Calculated properties

transition-state theory on rev-vdW-DF2//r2SCAN+rVV10 predicts that the reaction Hf(NMe2)4 → Hf(NMe2)3* + NMe2* (Hf(NMe2)4 = tetrakis(dimethylamido)hafnium) at a full inhibitor layer of aniline (bound by aniline → C6H6N* + ½ H2; 2.0 per nm²) on clean (0001) facet of Co (1.47 nm² periodic slab, gas held at 10 Pa) (remark: not checked against measurements; the inhibitors move aside, over an unknown barrier; the product can fall back, so it assumes a further step that takes 1 s; with estimated vibrations) has a log10(r_net / s⁻¹) per site at 150 °C, competing reactions neglected of -13.5, a log10(r_net / s⁻¹) per site at 250 °C, competing reactions neglected of -14.4 and a log10(r_net / s⁻¹) per site at 350 °C, competing reactions neglected of -15.1. HISS predicts that substitutional titanium on the gallium site in wurtzite GaN (total magnetization (μB): 0 for q = +1, 1 for q = 0) (remark: such values missed their lab check) has a classical (Franck-Condon) emission energy for radiative electron capture at charge +1 of 0.29 eV, an optical ionization energy (vertical) for electron detrapping from charge 0 of 1.92 eV, a vertical photoluminescence energy for hole capture at charge 0 of 2.14 eV and an E_abs for hole photoemission to the valence band from q = +1 (vertical) of 3.77 eV. RPBE//rev-vdW-DF2 predicts that Al(Me-amd)I2 on the Al/Co-terminated CoAl(110) surface (Me-amd: N,N'-dimethylacetamidinate) (remark: the same calculation in rev-vdW-DF2 missed its lab check; an adsorbate has partly split) has a chemisorption or physisorption energy (negative if bound) of -1.73 eV and a formation energy (reference states: Al(s), CH4(g), NH3(g), HI(g), H2(g)) of 0.48 eV. harmonic transition-state theory on optB88-vdW//rev-vdW-DF2 predicts that the reaction Mo(cyclo[CCHCHCHCHCH])* → Mo* + cyclo[CCHCHCHCHCH]* on Si-terminated tetragonal MoSi2(112) (remark: the same calculation in rev-vdW-DF2 missed its lab check on barriers; DFT didn't follow the whole path) has a log10 of the rate constant of the forward reaction in s⁻¹ at 200 °C of -3.4, a log10 of the rate constant of the forward reaction in s⁻¹ at 300 °C of -0.4, a log10 of the rate constant of the forward reaction in s⁻¹ at 400 °C of 1.7 and a log10 kb (s⁻¹ per site, unit coverages) at 300 °C of 9.8. RPBE//r2SCAN+rVV10 gives the reaction Mg(OiPr)* + Cl* → Mg vacancy + MgCl(OiPr)(g) at a top Mg atom (originally bonded to 5 Cl) on MgCl2(10-14) surface (1.56 nm² slab cell) (remark: not checked against measurements) an energy change on desorption of the etch product of 1.88 eV. optB88-vdW//rev-vdW-DF2 gives the reaction SiCH3* → CH3* + Si* on Si-terminated tetragonal WSi2(112) (remark: the same calculation in rev-vdW-DF2 missed its lab check) an activation energy from the adsorbed reactant of 1.18 eV. r²SCAN gives an O atom (bonded to 2 In, 1 Ga and 1 Zn; to 2 In and 1 Ga without the defect; 2.76 Å from the defect) at an O vacancy holding one H (charge +1; as H on metal; the missing O was bonded to 1 In, 1 Ga and 2 Zn; nearest metals Zn at 1.8 Å, Zn at 2.1 Å, In at 2.5 Å, Ga at 2.9 Å and Zn at 3.4 Å) in amorphous In-Ga-Zn oxide (In:Ga:Zn = 4:2:3) (remark: such values missed their lab check; a learned potential made the glass) a ¹⁷O C_Q of -3.24 MHz and a quadrupolar asymmetry of 0.11. HSE06 gives a Si dangling bond (backed by three Si, a centre of the Pb family) near the interface of SiO2 on Si(111) (model 2) (1.1 Å into the Si from interface 2) (remark: one site in one model) a total spin magnetisation in charge state 0 of 1 μ_B, a nearest-neighbor distance of the Si atom, to Si, charge state 0 of 2.327 Å, a partial charge of the silicon atom from intrinsic atomic orbitals, charge state 0 of -0.01 e and a max. Hirshfeld spin per atom (Si, q = 0) of 0.58 μ_B. r²SCAN gives hexagonal Li2Ni12P7 (P-6) a lattice parameter along the a axis of 8.935 Å and a c lattice constant of 3.514 Å. Experimentally, it has a = 9.037, c = 3.584 Å (diffraction). HSE06 (relaxed in HSE06) predicts that a V_O+2H complex in a-InGaZnO4 (averaged over sites, EF = CBM, ½O2 and ½H2 references) (remark: a learned potential made the glass; not checked against measurements) has a defect formation energy, q = +2 of 2.73 eV. LAK on r2SCAN geometries gives a hydroxyl's O at interstitial H (charge +1) in a-In2O3 (remark: such values missed their lab check; a learned potential made the glass; some sites aren't minima in HSE06; some sites include a lasting rearrangement of the glass) a site-averaged magnitude of C_Q for ¹⁷O (16 sites) of 5.56 MHz, a min abs(C_Q) of ¹⁷O over 16 sites of 3.15 MHz, a maximum absolute nuclear quadrupole coupling constant C_Q of oxygen-17 among 16 sites of 6.78 MHz, a 1σ scatter of absolute ¹⁷O C_Q values over 16 sites of 0.94 MHz, a size of the quadrupole coupling C_Q of ¹⁷O (mean over the 4 sites where it's bonded to 2 In) of 5.51 MHz and a size of the quadrupole coupling C_Q of ¹⁷O (mean over the 11 sites where it's bonded to 3 In) of 5.61 MHz. r2SCAN + Landauer transport gives the Mo(110)/NiAl(110) interface (bcc Mo, CsCl-type NiAl) (written bottom/top, 15:9 surface unit cells matched, mismatch strain up to 1.3%, each crystal twisted by 23° from the previous one (close-packed rows)) (remark: this method missed its lab check on sharp joins of pure metals; an idealized interface) a RA product of 1.36 fΩ m², an average electron reflection coefficient, incident from the bottom Mo of 62.2 %, a R̄ for electrons incident from the upper NiAl of 57.0 % and an area-normalised Landauer conductance, G/A of 0.4385 ×10¹⁵ S/m². HSE06 gives Ge on N's site in wurtzite AlN (P63mc) (net spin 2 μB at charge +3 and 3 μB at charge +2) (remark: one charge is never the lowest (negative U); a lower electronic state was found; such values missed their lab check) an E_rel (q = +3, from the q = +2 geometry) of 0.98 eV and an E_rel (q = +2, from the q = +3 geometry) of 2.62 eV. scalar-relativistic r2SCAN predicts that the isolated neutral Al–Se diatomic system (best candidate found for the electronic ground state) has a gap from the lowest to the next electron configuration found with the atoms 0.25 Å apart of 0.94 eV, a gap from the lowest to the next electron configuration found with the atoms 0.3 Å apart of 0.05 eV, a gap from the lowest to the next electron configuration found with the atoms 0.35 Å apart of 0.04 eV, a gap from the lowest to the next electron configuration found with the atoms 0.4 Å apart of 0.38 eV, a gap from the lowest to the next electron configuration found with the atoms 0.45 Å apart of 0.05 eV and a gap from the lowest to the next electron configuration found with the atoms 0.5 Å apart of 0.18 eV. detailed balance with unit sticking on optB88-vdW//rev-vdW-DF2 predicts that CH2NH/NbSi2(10-12) (Si-terminated) (remark: the same calculation in rev-vdW-DF2 missed its lab check on binding energies) has a base-10 logarithm of the desorption rate constant in s⁻¹ at 200 °C of -1.2, a base-10 logarithm of the desorption rate constant in s⁻¹ at 300 °C of 2.1 and a base-10 logarithm of the desorption rate constant in s⁻¹ at 400 °C of 4.4. RPBE + transition-state theory with r2SCAN vibrations gives interstitial aluminum in cubic PtAl2 (Fm-3m) (remark: the same calculation in r2SCAN missed its lab check on diffusion in compounds) a log10 of the defect diffusion coefficient in cm²/s at 300 °C of -11.3. r²SCAN predicts that Mn substituting Al at the metastable Σ5 (310)[001] symmetrical tilt grain boundary of θ-CuAl2 (solute replacing Al at 1.2 Å from the GB plane, coverage of 1 atom per 0.91 nm²) (remark: not checked against measurements) has a bulk-to-segregation-site energy difference for the solute, substitutional in bulk CuAl2 as reference (negative = exothermic segregation) of -0.39 eV. ωB97M-V//ωB97X-D3(BJ) predicts that dissociative ionization of gaseous SiH2(OSiH3) to SiH2⁺ + SiH3O + 2e⁻ by electron impact (remark: not checked against measurements) has an Eth (thermochemical, 0 K) of 13.37 eV. HSE06 on r2SCAN geometries gives P on Si's site at the C core of the basal 30° Shockley partial in hexagonal SiC (P63mc) (4H polytype, Burgers vector 1/3⟨1-100⟩, line along ⟨11-20⟩, glide plane (0001), core structure: glide set, with its core atoms paired along the line, one defect per 12.3 Å of line) (remark: not checked against measurements) a lowest-formation-energy charge state in the dislocation core, EF at midgap of 1 e, a lowest-formation-energy charge state in the bulk crystal, EF at midgap of 1 e, a core-site defect level (+1/0) above bulk Ev of 1.82 eV and a core-site defect level (0/-1) above bulk Ev of 1.87 eV. r2SCAN+rVV10 gives a Mo atom (bonded to 2 O and 2 Cl, and to 2 O of the surface) of intact adsorbed MoO2Cl2 on pristine (-111) facet of m-ZrO2 (surface coverage 0.75 nm⁻²) (remark: at best metastable, as a reacted form is lower) a vertical offset Δz from the highest non-H atom of the pre-adsorption surface of 1.3 Å. ωB97M-V//PBE0-D3(BJ) predicts that gaseous InF2 has a ground-state spin multiplicity of 2. PBEsol predicts that t-phase ZrO2 (space group P42/nmc) with 6.25 cation% Si (lattice-matched to the polar phase's (001) plane under -2% biaxial strain, own minimum-energy orientation, cation disorder from a single Zr30Si2O64 SQS) (remark: not checked against measurements) has an orientationally averaged ε∞ of 5.44. RPBE//r2SCAN+rVV10 gives the etch step HCl(g) → Cl (on 1 Ti) + H (on 1 O) (HCl splitting its H-Cl bond, starting over Ti and O) on hydroxylated anatase TiO2 (001) surface, 4.7 terminal OH nm⁻² (1.28 nm² slab cell) (remark: not checked against measurements; other bonds change too) a ΔE_rxn for the same dissociation from isolated reactants to the lowest-energy product located (not necessarily the bonding shown in the equation) of 0.12 eV. RPBE on rescaled r2SCAN geometries gives a free-standing 3.11 nm thick (111) film of Ir (Fm-3m) (14 atomic layers, with 7.8 O atoms/nm² adsorbed in an ordered layer on the top face) (remark: this method missed its lab check on elements' work functions) an average work function of the top and bottom surfaces of 5.60 eV. r2SCAN+rVV10//rev-vdW-DF2 gives the CH3CH2C(C)(O)CHCHC/Rh(211) adsorption system (remark: the same calculation in rev-vdW-DF2 missed its lab check; the slab's lower magnetic state isn't used) a formation energy taking CH4(g), H2O(g) and H2(g) as reference states of 6.55 eV. rev-vdW-DF2//r2SCAN+rVV10 gives the removal of one surface atom as MoO3(g) on single layer of MoS2 in which 2.9 S per nm² have been exchanged for O (1.40 nm² slab cell) (remark: not checked against measurements; an upper bound) a ΔE_rem (minimum over sites found, any ligands supplied by the surface) of 12.02 eV. PBE0-D3(BJ)/SMD//B3LYP-D4 predicts that the reaction H2O2 + GeF(OH)2(OSiH3) → GeF(OH)2(OOH) + SiH3(OH) in aqueous solution (undissociated solutes at 1 mol L⁻¹ in pure water, no explicit solvent molecules) (remark: checked against only a few measurements) has a Gibbs free energy of reaction at 25 °C of 23.7 kJ/mol. PBEsol + Boltzmann transport with a constant mean free path predicts that tetragonal KNb4O6 (P4/mmm) (crystal structure from r2SCAN) (remark: the same calculation in r2SCAN missed its lab check) has an ordinary RH at 295 K (H ∥ a, low-field limit, negative if electron-like) of 1.53 ×10⁻¹⁰ m³/C, a low-field ordinary Hall coefficient RH at 295 K for B ∥ c of 2.05 ×10⁻¹⁰ m³/C and a directional mean of the ordinary Hall coefficient for ωcτ ≪ 1 at 295 K (RH < 0 for electrons) of 1.70 ×10⁻¹⁰ m³/C. RPBE gives Si vacancy in CoSi (P213) (remark: the same calculation in r2SCAN missed its lab check on diffusion in compounds) an activation energy for migration of 0.92 eV and a Q (formation plus migration), stoichiometric crystal at 300 °C of 2.46 eV. r2SCAN-D4//ωB97X-D3(BJ) predicts that the gas-phase dissociation MoOF3 → MoOF2 + F (remark: not checked against measurements) has a BDE(0 K) of 4.85 eV. PBE0-D3(BJ)//ωB97X-D3(BJ) predicts that the gas-phase dissociative ionization e⁻ + TiCl(NMe2)2 → TiCl(NMe2) + NMe2⁺ + 2 e⁻ (remark: not checked against measurements; a ground state's spin is unsure; the ion is taken intact, though it has a lower isomer) has an Eth (thermochemical, 0 K) of 12.10 eV. r²SCAN gives wz-Al0.67Sc0.33N with a cation-site Ga concentration of 16.7% ((0001)-oriented film at -3% biaxial strain, single Al24Sc16Ga8N48 special quasirandom structure, monodomain) (remark: not checked against measurements) a second-order elastic constant C11 of 332 GPa, a second-order elastic constant C12 of 167 GPa, a second-order elastic constant C13 of 136 GPa, a second-order elastic constant C33 of 301 GPa and a second-order elastic constant C44 of 74 GPa.